1. (11-20)-oriented Pb₂SSe₂Sn surface (space group P-3m1, trigonal), thickness t = 4.2 Å: PBEsol computed lowest direct bandgap 1.419 eV
2. ordered ZrS₁.₇₅Se₀.₂₅ (space group Cm, monoclinic), 2D sheet, 1L: evGW0@r²SCAN computed lowest direct bandgap 2.696 eV
3. (100)-oriented BiSe₄Tl₅ surface (space group C2/m, monoclinic), thickness t = 8.4 Å: PBEsol computed lowest direct bandgap 0.324 eV
4. HfGeO₄ (hafnium germanate) (space group P4/nbm, tetragonal), (100) surface plane, thickness t = 12.7 Å: r²SCAN+D3(BJ)-ATM computed lowest direct bandgap 4.385 eV
5. Ba₂FInO₃ (space group P4/nmm, tetragonal): PBEsol computed lowest direct bandgap 2.855 eV
6. SSe₃TeZn₅ (space group R3m, rhombohedral): HSE06 computed lowest direct bandgap 1.283 eV
7. (11-20)-oriented AuCaSb surface (space group P6₃mc, hexagonal), thickness t = 9.3 Å: TASK computed lowest direct bandgap 0.689 eV
8. (110)-oriented Ga₂SnTe surface (space group I-42d, tetragonal), thickness t = 8.7 Å: HISS+SOC computed lowest direct bandgap 1.374 eV
9. (100)-oriented AuBr₆Cs₂Cu surface (space group I4/mmm, tetragonal), thickness t = 15.1 Å: HSE06 computed lowest direct bandgap 1.627 eV
10. Cs3RbNa2As2 (space group P3m1), (11-20) surface, 5.4 Å film: PBEsol (remark: doubtful: the gap is so narrow that the bands may be crossed or inverted) computed lowest direct bandgap 0.120 eV
11. Bi₄GeSe₈Sn (space group Cm, monoclinic): HSE06+D3(BJ) computed lowest direct bandgap 0.222 eV
12. (110)-oriented AgCl₃Na₂ surface (space group I4/mmm, tetragonal), thickness t = 11.1 Å: HSE06 computed lowest direct bandgap 4.301 eV
13. (010)-oriented CdS₂Se₂Zn₃ surface (space group Cm, monoclinic), thickness t = 4.0 Å: LDA computed lowest direct bandgap 2.719 eV
14. ordered Mg₀.₂Cd₀.₈Se (space group Cm, monoclinic): HSE12s computed lowest direct bandgap 1.923 eV, m_h* (harmonic average over directions) 0.335 mₑ
15. ordered Cs₀.₈K₀.₂H, thin (11-20)-oriented layer, ~9 Å thick, indexed on the ordered crystal's axes: HSE06 computed lowest direct bandgap 2.906 eV
16. tetragonal barium molybdate: HSE06 computed lowest direct bandgap 5.733 eV; vs experimental value: optical gap 4.47 eV (scheelite, powder, ball-milled 30 min at 850 rpm, crystallite size 27 nm, UV-Vis absorption)
17. (110)-oriented BCuO₂ surface (space group I-42d, tetragonal), thickness t = 6.1 Å: HSE06 computed lowest direct bandgap 3.624 eV
18. Cl₄LiTl (space group C2/m, monoclinic), 2D sheet, 1L: HSE06+D3 computed lowest direct bandgap 3.678 eV
19. At (astatine) (space group Cmce, orthorhombic), 2D sheet, 3-layer stack: HSE06+D3 computed lowest direct bandgap 1.664 eV
20. SrZnO₂ (strontium zinc oxide) (space group Pnma, orthorhombic), (100) surface plane, thickness t = 14.5 Å: LDA (remark: doubtful: the cells may differ in a second way, such as a distortion that only some of them made, so their differences needn't come from the stated change) computed lowest direct bandgap 1.029 eV; vs experimental value: SrZnO2 (Pnma): band gap 3.95 eV (nanostructure, optical absorption edge)
21. (110)-oriented AsIn₂N surface (space group Pmc2₁, orthorhombic), thickness t = 10.1 Å: r²SCAN computed lowest direct bandgap 0.830 eV
22. InSb₃Se₆ (space group P2₁/m, monoclinic): HSE06 computed lowest direct bandgap 0.965 eV
23. RaPbTeO6 (space group P312): r²SCAN computed lowest direct bandgap 2.286 eV
24. GaO₅SrTa (space group C2/c, monoclinic): HSE06 computed lowest direct bandgap 5.346 eV